First-principles data

HSE run on IrS2 (space group Pnma) finished: theoretical band gap = 1.13 eV [experiment: optical gap 0.9 eV (orthorhombic, polycrystal, p-type)]
HSE06+D3 run on ordered ZnTe0.75Se0.25 (space group #215) finished: theoretical band gap = 2.15 eV
HSE run on Mg3In2S6 (space group C2/m) finished: theoretical band gap = 2.23 eV
r²SCAN run on Rh4GaGe3 (space group #146) finished: theoretical band gap = 0.00 eV
G0W0 with spin-orbit coupling run on InSb3Se6 (space group #11) finished: theoretical band gap = 0.71 eV
HSE run on olivine-type LiScSiO4 finished: theoretical band gap = 6.69 eV
r²SCANh run on Ag8InGa7O16 (space group C2/m) finished: theoretical band gap = 1.78 eV
G0W0 with spin-orbit coupling run on RbBiClF3 (space group #61) finished: theoretical band gap = 6.64 eV
HSE run on Ba8Sr8Ca7SnMo8O48 (space group #216) finished: theoretical band gap = 0.00 eV
an optimally tuned hybrid with spin-orbit coupling run on ecandrewsite (zinc metatitanate) finished: theoretical band gap = 5.17 eV [experiment: band gap 3.06 eV]
r²SCANh run on BiCoO(AsO4) (space group P-1) finished: theoretical band gap = 3.50 eV
HSE run on AgC6F5 ((pentafluorophenyl)silver(I)) (space group #2) finished: theoretical band gap = 4.09 eV
HSE run on Bi2MgO5 (space group #61) finished: theoretical band gap = 1.80 eV
HSE run on zinc-blende aluminium nitride finished: theoretical band gap = 4.55 eV [experiment: band gap 5.4 eV (zincblende, indirect)]
HSE run on BaPbTi2O6 (space group Pmm2) finished: theoretical band gap = 3.56 eV
HSE run on 3R-molybdenum(IV) selenide (space group #160) finished: theoretical band gap = 1.41 eV [experiment: MoSe2 (3-layer polytype, R3m): optical gap 1.51 eV (nanostructure, 2 layers, photoluminescence)]